Simulation summary

[r2SCAN meta-GGA] Be11 Pt1 Se12 (space group No. 43): calculated direct band gap = 2.04 eV
[HSE06 hybrid DFT] hexagonal perovskite BaNiO₃: calculated direct band gap = 3.25 eV
[HSE06 hybrid DFT] S4 Sc1 Si1 Tl1 (space group No. 12): calculated direct band gap = 2.95 eV, calculated SOC-corrected band gap = 2.83 eV
[HSE06 hybrid DFT] Mg3As2 (space group Ia-3): calculated direct band gap = 2.04 eV [measured: band gap 2.6 eV (cubic)]
[HSE06 hybrid DFT] Mg2GeSeBrCl3 (space group P-3m1): calculated direct band gap = 3.17 eV, calculated SOC-corrected band gap = 2.83 eV
[HSE06 hybrid DFT] K1 Li1 O1 (space group No. 129): calculated direct band gap = 3.27 eV, density = 1.93 g cm⁻³, ΔE vs. competing phases = 128 meV atom⁻¹
[r2SCAN meta-GGA] N2 O3 Zr3 (space group No. 2): calculated direct band gap = 2.93 eV
[HSE06 hybrid DFT] Ca1 F8 Li2 Zr1 (space group No. 82): calculated direct band gap = 8.65 eV, density = 3.56 g cm⁻³, ΔE vs. competing phases = -13 meV atom⁻¹
[HSE06 hybrid DFT] O10 Sn1 Ti4 (space group No. 2): calculated direct band gap = 3.52 eV, calculated SOC-corrected band gap = 3.52 eV, density = 4.87 g cm⁻³, ΔE vs. competing phases = 43 meV atom⁻¹
[r²SCAN+rVV10] LiCuZnSnS4 (space group I-4): calculated direct band gap = 1.06 eV
[r2SCAN meta-GGA] ordered Hf₂IrPdSnSb₀.₅As₀.₅ (space group No. 160): calculated direct band gap = 0.52 eV
[HSE06 hybrid DFT] Y2Ge3O9 (space group P63/m): calculated direct band gap = 5.49 eV
[HSE06 hybrid DFT] Al5 La5 N1 O23 Sc4 Si1 Y1 (space group No. 5): calculated direct band gap = 3.70 eV, calculated SOC-corrected band gap = 3.67 eV, density = 4.97 g cm⁻³, ΔE vs. competing phases = 26 meV atom⁻¹
[HSE06 hybrid DFT] O3 Po1 Sr1 (space group No. 148): calculated direct band gap = 4.08 eV
[r²SCANh] Bi1 Ga15 La8 O36 (space group No. 8): calculated direct band gap = 3.91 eV, density = 6.12 g cm⁻³
[HSE06 hybrid DFT] tetragonal SrTiO3 (space group I4/mcm): calculated direct band gap = 3.38 eV, calculated SOC-corrected band gap = 3.37 eV [measured: band gap 3.2 eV (single crystal, 4.2 K, spectroscopic ellipsometry), band gap 3.25 eV (perovskite, single crystal, 8 K, time-gated photoluminescence)]